Simulation summary

HSE06 predicts that Mg2In2Te5 in P-3m1 has a calculated min. direct gap of 1.11 eV and a calculated Eg^SOC of 0.83 eV.

r2SCAN+U predicts that Gd3CuO6 in Cmc2_1 has a calculated min. direct gap of 0.63 eV and a calculated Eg^SOC of 0.62 eV.

HSE06 gives AgZn2GaS4 in I-42m a calculated min. direct gap of 2.77 eV and a calculated Eg^SOC of 2.76 eV.

HSE06 gives Ag2CdSnSeS3 in Cm a calculated min. direct gap of 1.13 eV.

HSE06 predicts that HgCdO2 in R-3m has a calculated min. direct gap of 2.02 eV, a crystal density of 8.61 g/cm^3 and a decomposition energy (negative if stable) of -26 meV/atom.

HSE06 predicts that Ba2SbH in R-3m has a calculated min. direct gap of 2.20 eV.

HSE06 gives β-InSe a calculated min. direct gap of 1.27 eV and a calculated Eg^SOC of 1.24 eV. Experiment gives it a band gap of 1.28 eV and a band gap of 1.34 eV (single crystal, 17 K, optical absorption edge).

HSE06 predicts that LiCaP in Pnma has a calculated min. direct gap of 2.00 eV.

HSE06 predicts that TiV2O4 in Fd-3m has a calculated min. direct gap of 2.01 eV.

HSE06 predicts that Ag3MnF7 in P4/mbm has a calculated min. direct gap of 3.00 eV and a calculated Eg^SOC of 2.93 eV.

HSE06 gives Sr3PdSb2 in Pnma a calculated min. direct gap of 0.67 eV and a calculated Eg^SOC of 0.60 eV.

HSE06 gives KYMnWO6 in P21 a calculated min. direct gap of 3.48 eV and a calculated Eg^SOC of 3.30 eV.

HSE06+D3 predicts that Bi(N3)3 in P-1 has a calculated min. direct gap of 3.35 eV, a calculated Eg^SOC of 2.75 eV, a crystal density of 3.98 g/cm^3 and a decomposition energy (negative if stable) of 682 meV/atom.

HSE06 gives ilmenite CdTiO3 a calculated min. direct gap of 4.75 eV, a calculated Eg^SOC of 4.66 eV, a crystal density of 5.87 g/cm^3 and a decomposition energy (negative if stable) of -20 meV/atom. When it is measured, the density is 5.8 g/cm³ (ilmenite). When CdTiO3 (R-3) is measured, the band gap is 4.03 eV (film, 174.85 nm, UV-Vis transmission) and the band gap is 4.0 eV (film, 151.04 nm, UV-Vis transmission).

HSE06 gives Sr6YGa(BO3)6 in R-3 a calculated min. direct gap of 6.60 eV and a calculated Eg^SOC of 6.53 eV.

HSE06 predicts that Na3ErV2O8 in P21/c (remark: 4f levels left out) has a calculated min. direct gap of 5.31 eV and a calculated Eg^SOC of 5.26 eV.